Calculated properties

1. CdSnAsSb (Cm): PET-OMAD-S (machine-learned potential) volume 31.0 Å^3/atom
2. NbMoN (Pmn2₁): PET-OMAD-S (machine-learned potential) volume 12.5 Å^3/atom
3. K2FeGeTe4 (I-42m): SevenNet-l3i5+D3(BJ) (machine-learned potential) volume 30.7 Å^3/atom
4. Cs₂Ba₂AsSb (P4mm), at p = 2 GPa: r2SCAN volume 44.0 Å^3/atom
5. SrAu₅ (F4̄3m): HSE12s volume 20.7 Å^3/atom; vs measured: SrAu5 (P6/mmm): volume 21.10 Å³/atom (diffraction)
6. YAlF₆ (Fm3̄m): r²SCAN+rVV10 volume 15.6 Å^3/atom
7. anatase-type ZrO₂: r2SCAN volume 14.4 Å^3/atom; vs measured: ZrO2 (P21/c): volume 11.74 Å³/atom (diffraction)
8. SrCa₂Cd₃O₆ (C2/m): PBEsol volume 13.7 Å^3/atom